Simulation summary

Task: estimate the r2SCAN meta-GGA result for PbCu₂SiS₄ (space group #144).
Answer: formation energy per atom -0.54 eV/atom

Q: What does r2SCAN meta-GGA give for Co₂Ni₂Si₈H (space group #99) (no spin)?
A: The formation energy per atom is -0.27 eV/atom.

Q: What does r2SCAN meta-GGA give for Nd₃CuAl₅ (space group #10) (no spin)?
A: The formation energy per atom is -0.48 eV/atom.

Task: estimate the r²SCAN+rVV10 result for Ta₂HgC (space group #194).
Answer: formation energy per atom -0.43 eV/atom

Task: estimate the r2SCAN meta-GGA result for TiCuAl₃ (space group #123).
Answer: formation energy per atom -0.38 eV/atom

Q: What does r2SCAN meta-GGA give for Sr₂HfGeO₆ (space group #87)?
A: The formation energy per atom is -3.08 eV/atom.

Experimentally, CuAu (P4/mmm) has a formation enthalpy of -18 kJ/mol (at 320 K, by liquid tin solution calorimetry).
Task: estimate the r2SCAN meta-GGA result for L10 CuAu (space group #123).
Answer: formation energy per atom -0.06 eV/atom

Q: What does DFT (PBEsol) give for CaRu3B2 (space group P6/mmm)?
A: The formation energy per atom is -0.25 eV/atom.

Task: estimate the r2SCAN meta-GGA result for IrPt₃Al₄ (space group #146) (no spin).
Answer: formation energy per atom -1.03 eV/atom

In the lab, MgAl2O4 (Fd-3m) shows a formation enthalpy of -3.4245 eV/atom (cubic, 298 K).
Task: estimate the r2SCAN meta-GGA result for MgAl2O4 spinel (space group Fd-3m).
Answer: formation energy per atom -3.25 eV/atom

Task: estimate the r2SCAN meta-GGA result for KTh₂PaAs₄ (space group #166).
Answer: formation energy per atom -1.27 eV/atom

Task: estimate the r2SCAN meta-GGA result for LaNiSnGe₂ (space group #107).
Answer: formation energy per atom -0.55 eV/atom

Q: What does rev-vdW-DF2 give for Pb₆SiI₁₄ (space group #148)?
A: The formation energy per atom is -0.55 eV/atom.

Q: What does r²SCAN+rVV10 give for PrZrGe (space group I4/mmm)?
A: The formation energy per atom is -0.77 eV/atom.

Task: estimate the r2SCAN meta-GGA result for PrScPt (space group #139).
Answer: formation energy per atom -0.95 eV/atom

Task: estimate the r2SCAN meta-GGA result for Co₂Ni₃Al₄ (space group #162).
Answer: formation energy per atom -0.54 eV/atom